| Compound | Space group | Case | Theory | Remark | Result | experiment |
|---|---|---|---|---|---|---|
| AuCu3-type Ga3Lu | - | under uniaxial strain of +3% in the [111] direction | DFT (PBE) | - | volume 19.0 Å³/atom | unstrained Ga3Lu (Pm-3m): volume 18.11 Å³/atom (diffraction) |
| HfZrSi2O8 | I-4m2 | at 12 GPa | AM05+SOC | - | calculated lowest direct bandgap 5.462 eV | - |
| tetragonal Al3As2Sb | I-4m2 | ordered variant in I-4m2 | LAK | - | volume 25.8 Å³/atom | - |
| cubic perovskite CdCsF3 | - | - | DFT (PBE) | doubtful | reciprocal of the direction-averaged inverse hole effective mass 1.186 m_0 | - |